First-principles data

1. NbWMoS6 (space group Cm): HSE06+D3(BJ) density of states within about 0.4 eV of the Fermi energy 0.218 states/eV per atom, mixing energy relative to W₂MoS₆ and Nb₂MoS₆ in the Cm structure 10.47 meV per atom
2. HfNi₃Zr₂ (space group #123): r2SCAN meta-GGA density of states within about 0.4 eV of the Fermi energy 1.013 states/eV per atom, maximum phonon frequency at Γ (simulation cell) 198.0 cm^-1
3. cubic rhenium(VI) oxide: MS1 density of states within about 0.4 eV of the Fermi energy 0.217 states/eV per atom
4. B1 chromium monocarbide: r²SCAN+SOC density of states within about 0.4 eV of the Fermi energy 0.549 states/eV per atom, max. atomic spin moment m_s 2.162 μB, maximum absolute m_orb over all atomic sites 0.022 μB
5. PtS₃Se₅Sn₂W (space group #6): optPBE-vdW density of states within about 0.4 eV of the Fermi energy 0.326 states/eV per atom
6. Ge4S7Te (space group R3m): optB88-vdW density of states within about 0.4 eV of the Fermi energy 0.295 states/eV per atom
7. LaHf2Cu3In6 (space group C2/m): AM05 density of states within about 0.4 eV of the Fermi energy 0.487 states/eV per atom
8. Ti3RuZnCd (space group I4/mmm): DFT (PBEsol) density of states within about 0.4 eV of the Fermi energy 0.797 states/eV per atom, G_H 57.36 GPa, Young's modulus (Voigt–Reuss–Hill average) 151.5 GPa, maximum phonon frequency at Γ (simulation cell) 297.2 cm^-1, mixing energy relative to Ti₃RuZn₂ and Ti₃RuCd₂ in the P4/mmm structure 31.66 meV per atom, ν (Hill average) 0.321
9. Co₆MnSn₃Zr₂ (space group #71): r2SCAN meta-GGA density of states within about 0.4 eV of the Fermi energy 0.318 states/eV per atom, spin polarization P close to the Fermi level 53.50 %, max. atomic spin moment m_s 3.642 μB
10. N₃Ta₂Zr (space group #46): HSE12s density of states within about 0.4 eV of the Fermi energy 0.194 states/eV per atom
11. Zr4Se3S (space group I4mm): optB88-vdW density of states within about 0.4 eV of the Fermi energy 0.630 states/eV per atom
12. In5AlN3P3 (space group P3m1): r²SCAN+SOC density of states within about 0.4 eV of the Fermi energy 0.053 states/eV per atom
13. CrFe₂NSc (space group #123), on the lattice of MoFe2ScN: optB88-vdW density of states within about 0.4 eV of the Fermi energy 1.008 states/eV per atom, spin polarization P close to the Fermi level -6.38 %, max. atomic spin moment m_s 1.583 μB
14. Nb4Ni4SiGe3 (space group I4mm), +1.5% uniaxial strain along [110], other dimensions held: HSE06 hybrid DFT density of states within about 0.4 eV of the Fermi energy 0.571 states/eV per atom, strain-induced change in total energy 2.709 meV per atom, applied uniaxial stress (σ > 0 for tension) 4.080 GPa
15. Ti3AlN (space group P4/mbm): TM density of states within about 0.4 eV of the Fermi energy 0.826 states/eV per atom
16. MoGeO2 (space group C2/m), on the lattice of MoSnO2: HSE06 hybrid DFT density of states within about 0.4 eV of the Fermi energy 0.314 states/eV per atom, max. atomic spin moment m_s 1.793 μB
17. ordered VMoS₀.₅Se₃.₅ (space group #156): r²SCAN+rVV10 density of states within about 0.4 eV of the Fermi energy 0.144 states/eV per atom, spin polarization P close to the Fermi level -27.70 %, max. atomic spin moment m_s 1.086 μB
18. ordered Hf₀.₂₅Zr₀.₂₅Ti₀.₅TaGe (space group #38), at 8 GPa: HSE06 hybrid DFT density of states within about 0.4 eV of the Fermi energy 0.389 states/eV per atom
19. C₃SSe₂Y₆ (space group #12), at 4.5 GPa: r²SCAN+SOC density of states within about 0.4 eV of the Fermi energy 0.074 states/eV per atom
20. Mo₁₀TaTi (space group #2): HSE12s density of states within about 0.4 eV of the Fermi energy 0.417 states/eV per atom, mixing energy relative to TiMo₅ and TaMo₅ in the C2/m structure -1.422 meV per atom
21. AuIn₄ (space group #68): PBEsol+D3 density of states within about 0.4 eV of the Fermi energy 0.390 states/eV per atom
22. AsB₄N₂P (space group #6): DFT-LDA density of states within about 0.4 eV of the Fermi energy 0.030 states/eV per atom
23. HfIrRuY (space group #139): HSEsol density of states within about 0.4 eV of the Fermi energy 0.278 states/eV per atom, mixing energy relative to YHfIr₂ and YHfRu₂ in the P4/mmm structure -45.23 meV per atom
24. C₂Ge₆PbSi₇ (space group #44), -0.8% uniaxial strain along [001]: DFT-LDA density of states within about 0.4 eV of the Fermi energy 0.215 states/eV per atom
25. MoRh₅W₂ (space group #38): DFT (PBEsol) density of states within about 0.4 eV of the Fermi energy 0.756 states/eV per atom, G_H 162.8 GPa, Young's modulus (Voigt–Reuss–Hill average) 416.2 GPa, maximum phonon frequency at Γ (simulation cell) 254.3 cm^-1, mixing energy relative to Mo₃Rh₅ and W₃Rh₅ in the Amm2 structure -7.576 meV per atom, ν (Hill average) 0.278
26. Ba6AlGaO10 (space group I-42m): AM05 density of states within about 0.4 eV of the Fermi energy 0.907 states/eV per atom
27. Co₂FeGe₈Ni (space group #71): r2SCAN meta-GGA density of states within about 0.4 eV of the Fermi energy 0.396 states/eV per atom, maximum phonon frequency at Γ (simulation cell) 363.1 cm^-1
28. TaNb3V4Al4 (space group Pmm2), +1% biaxial strain in the (001) plane: vdW-DF3-opt1 density of states within about 0.4 eV of the Fermi energy 0.898 states/eV per atom, strain-induced change in total energy 2.626 meV per atom, mean biaxial stress (tension positive) 2.652 GPa
29. Co₄Fe₆MnNi (space group #12): DFT (PBEsol) density of states within about 0.4 eV of the Fermi energy 0.979 states/eV per atom, spin polarization P close to the Fermi level -31.25 %, G_H 90.79 GPa, Young's modulus (Voigt–Reuss–Hill average) 237.5 GPa, max. atomic spin moment m_s 2.706 μB, ν (Hill average) 0.308
30. Ag₂B (space group #71): DFT (PBEsol) density of states within about 0.4 eV of the Fermi energy 0.417 states/eV per atom, maximum phonon frequency at Γ (simulation cell) 327.4 cm^-1
31. TiPd3Zn2 (space group P4/mmm): r²SCAN+D3(BJ) density of states within about 0.4 eV of the Fermi energy 0.401 states/eV per atom, spin polarization P close to the Fermi level 19.63 %, max. atomic spin moment m_s 0.678 μB
32. rhombohedral lanthanum iron oxide: r2SCAN meta-GGA density of states within about 0.4 eV of the Fermi energy 0.187 states/eV per atom, spin polarization P close to the Fermi level -29.71 %, max. atomic spin moment m_s 4.043 μB; vs measured: LaFeO3 (Pnma): ordered moment = 4 μB (for Fe, 290 K, neutron powder diffraction)